rev-vdW-DF2 predicts that 1T-TiS2 (P-3m1) (no spin) has a V/N of 19 Å³/atom. As measured, TiS2 (P-3m1) has a volume of 18.96 Å³/atom (diffraction).